DFT results

As measured, GaSe (phase not stated) has an electron affinity of 3.35 eV. With DFT (LDA), we obtain for a free-standing 2D crystal of gallium selenide (GaSe) (space group P6̄m2, no. 187) (3-layer-thick film) an EA of 4.50 eV. When AlAs (F-43m) is measured, the electron affinity is 3.5 eV (300 K). Calculations on the (110) facet of zinc-blende aluminum arsenide (space group F4̄3m, no. 216) (t_film = 18.2 Å) with PBE+D3 yield an EA of 4.40 eV. With rev-vdW-DF2, we obtain for a free-standing 2D crystal of 2H-WSSe (2-layer-thick film) (remark: doubtful) an EA of 3.44 eV. With AM05, we obtain for the (010) facet of thallium metavanadate (TlVO₃) (space group Pbcm, no. 57) (t_film = 5.5 Å) an EA of 3.76 eV. With DFT (PBEsol), we obtain for the (110) facet of chalcopyrite zinc silicon phosphide (t_film = 7.6 Å) an EA of 4.67 eV. With PBE0@PBE, we obtain for the (010) facet of orthorhombic zinc monoantimonide (space group Pbca, no. 61) (t_film = 7.7 Å) an EA of 3.51 eV. With DFT (r2SCAN), we obtain for the (11-20) surface of MgZnO2 (space group P3m1) (4.9 Å film) an EA of 3.09 eV. Experiment gives KCl (Fm-3m) an electron affinity of 0.6 eV (published photoelectric threshold minus luminescence-excitation gap). Calculations on the (110) facet of CsCl-type potassium chloride (t_film = 7.9 Å) with DFT (PBEsol) yield an EA of 1.25 eV.